DFT results

We ran PBE on the (1 0 0) surface of rubidium copper telluride (RbCuTe) in P4/nmm, tetragonal (11.8 Å film) and found that its conduction band minimum below the vacuum level is 2.26 eV. When a neutral P vacancy in In4PAs2Sb in R3m (32-atom cell) is calculated with PBE, the average displacement of first-nearest-neighbor atoms away from the defect site is -0.293 Å and the maximum host-atom displacement is 1.244 Å. In experiments on bulk Ta2O5 (Amm2), the band gap is 4.0 eV (powder, diffuse reflectance). We ran BLYP on the (010) surface of Ta2O5 in Cmmm (19.5 Å film) and found that its calculated smallest valence-to-conduction band gap at the same k-point is 1.972 eV. We ran PBEsol on a Sn dopant on an In site (Sn_In) in CuAu-I InAlAs₂ (12.5% Sn) and found that its a-axis lattice constant is 4.164 Å, its unit cell dimension c is 5.912 Å, its average bond length at the dopant site (4 nearest neighbors) is 2.672 Å and its relative change in volume per atom is 0.920 %. In the lab, AgBiS2 (R-3m) shows a = 4.07, c = 19.06 Å (β, matildite). When silver bismuth sulfide (AgBiS₂) in R3̄m, rhombohedral is calculated with PBEsol, the a-axis lattice constant is 3.989 Å and the unit cell dimension c is 18.48 Å. Experimentally, Ti (P63/mmc) has a mean surface energy of 1.7 J/m². We ran CHGNet 0.3.0 (machine-learned potential) on the Ti (0 0 1) surface in Fm3̄m, cubic (10.1 Å film) and found that its E_surf is 0.82 J m-2. We ran PBEsol on neutral interstitial H (Hᵢ) in beta-PdZn in P4/mmm, tetragonal (32-atom cell, Zn-rich) and found that its defect formation energy is 0.69 eV. We ran PET-MAD-S 1.6 (machine-learned potential) on SbTe₂I in Pmma, orthorhombic and found that its mean atomic volume is 37.7 Å^3/atom. We ran PBEsol on CaMgC₂N₄ in C2/m, monoclinic (remark: without LO-TO splitting) and found that its highest Γ-point phonon frequency is 2107 1/cm. When the (112̄0) surface of Ag-Ga-Sn compound Ag₂GaSn in P6̄m2, hexagonal (9.7 Å film) is calculated with r2SCAN (remark: doubtful: it includes the strain energy of another functional's geometry), the E_surf is 0.34 J m-2. We ran PBE on a two-dimensional structure of Ge₄Te₃S and found that its ⟨dNN⟩ is 2.590 Å, its height difference Δz between the highest and lowest atoms is 3.090 Å, its a-axis lattice constant is 8.358 Å, its b-axis lattice constant is 8.730 Å, its average distance d_avg from S to the 3 nearest atoms is 2.453 Å and its average distance d_avg from Te to the 3 nearest atoms is 2.861 Å. When the (1 0 0) surface of magnesium nickel phosphide (MgNi₂P) in Pnma, orthorhombic (12.8 Å film) is calculated with PBEsol, the ⟨dNN⟩ is 2.305 Å, the height difference between the highest and lowest nuclei in the film is 12.15 Å and the shortest interatomic distance is 2.179 Å.